Computed values

| Formula | Space group | System | Method | Remark | Result | measured |
|---|---|---|---|---|---|---|
| hexagonal AcCl2F | P6_3/mmc, no. 194 | - | r2SCAN+rVV10 | - | atomic volume 25 Å^3/atom | - |
| monoclinic Co2TeO6 | P2, no. 3 | - | r2SCAN+U | - | volumetric mass density 6.49 g/cm³; ΔE vs. competing phases 36 meV/atom | - |
| rhombohedral Mn3WO6 | R3, no. 146 | - | GGA-PBE | - | atomic volume 11 Å^3/atom | Mn3WO6 (R-3): volume = 11.96 Å³/atom (diffraction) |
| BaHgPb | P-6m2 | - | r²SCAN | - | net spin moment 0.0 μ_B/atom | - |
| orthorhombic strontium iodide | Pbca, no. 61 | - | r²SCAN | - | volumetric mass density 4.43 g/cm³; ΔE vs. competing phases 9 meV/atom; cohesive energy per atom 3.38 eV atom⁻¹ | density = 4.42 g/cm³, cohesive energy = 3.23 eV per atom (heats of formation) |
| orthorhombic lithium disilicate | C222_1, no. 20 | - | r²SCAN | - | formation enthalpy -2.8 eV atom⁻¹ | Li2Si2O5 (phase not stated): formation enthalpy = -2560.9 kJ/mol (single crystal, 298.15 K, solution calorimetry) |
| orthorhombic Co2RhCl6 | Pnnm, no. 58 | transition: Néel | r2SCAN disordered spins | - | molecular-field Néel point from a spin-disorder calculation 161 K | - |
| NaCaScF6 | P3 | - | HSE | - | calculated energy gap 8.8 eV | - |
| Cr2S3 | Pbcn | - | r²SCAN | - | atomic volume 17 Å^3/atom | - |
| triclinic Ge2H7Cl3 | P1, no. 1 | - | rev-vdW-DF2 | - | formation enthalpy -0.3 eV atom⁻¹ | - |
| tetragonal Mn4NiSiP4 | I-42m, no. 121 | - | r²SCAN | - | largest local moment 3.61 μ_B; volume magnetization μ_0M 0.00 T; min(E_non-FM) − E_FM -307 meV per magnetic atom | - |
| tetragonal Co2BeGe2 | I4/mmm, no. 139 | - | r²SCAN | - | atomic volume 12 Å^3/atom | - |
| rhombohedral Cs3Ag3P2 | R-3m, no. 166 | - | r²SCAN | - | atomic volume 32 Å^3/atom | - |
| orthorhombic Rb3Mn2Pd2F12 | Pmm2, no. 25 | - | r2SCAN+U | - | volumetric mass density 4.52 g/cm³; ΔE vs. competing phases 55 meV/atom; N(E_F) 0.04 per eV per atom | - |
| tetragonal CsFe2P2 | I4/mmm, no. 139 | NM calculation | r²SCAN | - | volumetric mass density 4.99 g/cm³; cohesive energy per atom 3.75 eV atom⁻¹; N(E_F) 0.653 per eV per atom | - |
| tetragonal VN2 | I4/mcm, no. 140 | - | r²SCAN | - | net spin moment 0.0 μ_B/atom | - |
| orthorhombic Na2Ga2SnS6 | Fdd2, no. 43 | - | r2SCAN+rVV10 | - | atomic volume 24 Å^3/atom | - |
| spinel ZnV2O4 | - | - | r²SCAN | - | formation enthalpy -2.4 eV atom⁻¹ | - |
| monoclinic Sm2MnVO6 | P2_1/c, no. 14 | double counting: following, kelvin: 1200 | PBEsol+DMFT at 1200 K | 4f levels left out | magnetic-ion character at the poorer band edge in DMFT, set to 0 if gapless or if a wide band determines the gap 78 % | - |
| hexagonal TlZnVO4 | P6_3, no. 173 | - | r²SCAN | - | lowest optical phonon frequency at Γ -10 1/cm; ω_max(Γ) without LO-TO splitting 945 1/cm | - |
| tetragonal ZnNiO2 | P4/mmm, no. 123 | - | r2SCAN+U | - | volumetric mass density 6.87 g/cm³; ΔE vs. competing phases 54 meV/atom | - |
| tetragonal AcMn4Sn2 | P4_2/mnm, no. 136 | - | r²SCAN | - | volumetric mass density 7.33 g/cm³; cohesive energy per atom 3.56 eV atom⁻¹; N(E_F) 0.354 per eV per atom | - |
| trigonal Cs2Mn5O9 | P-3m1, no. 164 | - | GGA-PBEsol | - | largest local moment 3.21 μ_B; volume magnetization μ_0M 0.00 T; min(E_non-FM) − E_FM -158 meV per magnetic atom | - |
| orthorhombic MgMnO2(OH)2 | Fdd2, no. 43 | - | r²SCAN | - | formation enthalpy -1.9 eV atom⁻¹ | - |